DFT results

With optB88-vdW, we obtain for barium titanium nitride (BaTiN₂) in P4/nmm an average volume per atom of 16.2 Å^3/atom.
With OFR2, we obtain for the Sr-Ni compound SrNi₃ in R-3m an average volume per atom of 17.7 Å^3/atom.
With PET-OMat-S (machine-learned potential), we obtain for In2Ni2Te in P-6m2 an enthalpy of formation of 0.02 eV/atom.
With DFT (r2SCAN), we obtain for HgSc₂SeTe₃ in P1 a theoretical VBM–CBM gap of 1.24 eV.
Calculations on titanium niobium carbide (TiNb₂C₂) in R-3m with vdW-DF-cx yield an enthalpy of formation of -0.76 eV/atom.
Calculations on KNaPH in P3m1 with r²SCAN+D3(BJ)-ATM yield a direction-averaged hole mass m_h (harmonic mean) of 1.073 m₀.
With DFT (r2SCAN), we obtain for the Mo-Al compound MoAl in P6₃/mmc a density of states N(E) averaged over approximately E_F ± 0.2 eV of 0.608 states/eV per atom and a mean Fermi speed of 6.211 10⁵ m/s.
Calculations on RbNaCd2P2 in P4mm with r²SCAN+D4 (remark: doubtful) yield a static dielectric constant of 17.7.
With DFT (r2SCAN), we obtain for SrAgI5Br in P1 (remark: doubtful: it includes the strain energy of another functional's geometry) an enthalpy of mixing ΔH_mix from the P-1 end members SrAgBr₆ and SrAgI₆ of 14.62 meV per atom.
Calculations on platinum cobalt nickel germanide (PtCoNi₂Ge₂) in P4mm with PBEsol+DMFT yield a largest persistent d-electron local moment in the paramagnet of 0.453 μB, a maximum instantaneous local moment of a d shell of 1.448 μB and a mass enhancement factor of 1.600.
Calculations on sodium barium antimonide (NaBaSb) in F-43m with vdW-DF-C09 yield an average volume per atom of 39.8 Å^3/atom.
With DFT (r2SCAN), we obtain for tantalum tungsten molybdenum nitride (TaWMo₂N₄) in P-3m1 (pressure: 3 GPa) an average volume per atom of 10.1 Å^3/atom.
With MACE-MPA-0+D3(BJ) (machine-learned potential), we obtain for Mg2Si2GeO8 in C2 an enthalpy of formation of -2.72 eV/atom.
Calculations on strontium scandium tantalum oxide (Sr₂ScTaO₆) in P4/mmm with DFT-PBEsol yield an enthalpy of formation of -3.24 eV/atom.
With DFT (r2SCAN), we obtain for the Hf-Ta-Pt compound Hf₂Ta₃Pt in R-3m a density of states N(E) averaged over approximately E_F ± 0.2 eV of 0.663 states/eV per atom.
Calculations on MgSiSb₂ in Cm with hybrid DFT (HSE06) (remark: doubtful) yield a theoretical VBM–CBM gap of 0.21 eV.
With DFT (r2SCAN), we obtain for Ca₂MgTe₂S in Immm a unit-cell edge length a of 4.176 Å, a b-axis lattice constant of 6.229 Å, a unit cell dimension c of 12.76 Å, a mass density of 3.919 g/cm^3, an avg. NN distance r_NN of 2.864 Å and an average bond length from S to its 6 closest atoms of 2.919 Å.
With MACE-MPA-0 (machine-learned potential), we obtain for chalcopyrite ZnGeP₂ in I-42d (+3.6% biaxial strain parallel to (001)) an average volume per atom of 21.1 Å^3/atom. In the lab, unstrained ZnGeP2 (I-42d) shows a volume of 20.05 Å³/atom (diffraction).
With DFT (r2SCAN), we obtain for AgAsO₂ in P2₁/m (remark: doubtful: it relaxed to a cell whose proportions differ from the given one's by over 8%) an average volume per atom of 14.8 Å^3/atom.
Calculations on the Sc-Cu-Co-Ga compound ScCuCoGa in F-43m with hybrid DFT (HSE06) (remark: doubtful: a missing or small moment may come from starting with too little spin, or none) yield a density of states N(E) averaged over approximately E_F ± 0.2 eV of 0.591 states/eV per atom, a mean Fermi speed of 4.692 10⁵ m/s, a Hill-averaged shear modulus G_H of 38.33 GPa, a Hill-averaged Young's modulus of 104.9 GPa, a single-crystal elastic constant C11 of 152.1 GPa and a single-crystal elastic constant C12 of 122.9 GPa.
With HISS+SOC, we obtain for K2ZnPbO4 in P2/m a polycrystalline transverse sound velocity of 2.665 km/s and a Debye characteristic temperature from elastic data of 368.8 K.
With DFT-PBEsol, we obtain for CdZn₃Te₃S in Amm2 (remark: doubtful) a static dielectric constant of 11.4.
With DFT (r2SCAN), we obtain for GeSi₃C₄ in P-4m2 an average volume per atom of 10.7 Å^3/atom.
Calculations on zinc tin antimonide (ZnSnSb₂) in I-42d (+3.6% biaxial strain parallel to (001)) with DFT (LDA) (remark: without LO-TO splitting) yield a highest-frequency Γ mode without LO–TO splitting of 196 cm⁻¹.